Pb2Hf3 [P4/mbm] / hybrid DFT (HSE06) / enthalpy of formation 0.0 eV per atom
TiCuAl2 [P4/mmm] / DFT (PBEsol) / enthalpy of formation -0.3 eV per atom
Pb2CaSrTe4 [Imma] / MACE-MPA-0 (machine-learned potential) / enthalpy of formation -1.1 eV per atom
SrPbF6 [R-3] / RPA@r2SCAN / enthalpy of formation -2.8 eV per atom
BaCaTi2O6 [Amm2] / DFT-LDA (remark: doubtful: it includes the strain energy of another functional's geometry) / enthalpy of formation -3.5 eV per atom
W3TaTe8 [P-6m2] / vdW-DF-C09 (remark: doubtful: it includes the strain energy of another functional's geometry) / enthalpy of formation 0.0 eV per atom
AlScMgTe4 [I-4] / MS2 (remark: doubtful: it includes the strain energy of another functional's geometry) / enthalpy of formation -0.8 eV per atom
Mg2SiSe4 [P-3m1] / DFT (PBEsol) / enthalpy of formation -0.9 eV per atom
UAs [Pm-3m] / hybrid DFT (HSE06) / enthalpy of formation -1.2 eV per atom; vs expt.: UAs (Fm-3m): formation enthalpy = -234.3 kJ/mol (298.15 K, National Bureau of Standards selected thermochemical value)
NiW2 [I4/mcm] / DFT-LDA (remark: doubtful: it includes the strain energy of another functional's geometry) / enthalpy of formation 0.1 eV per atom
Cu5Pd4 [Immm] / hybrid DFT (HSE06) / enthalpy of formation -0.2 eV per atom
NiSn2 [I4/mcm] / MACE-MPA-0 (machine-learned potential) / enthalpy of formation -0.1 eV per atom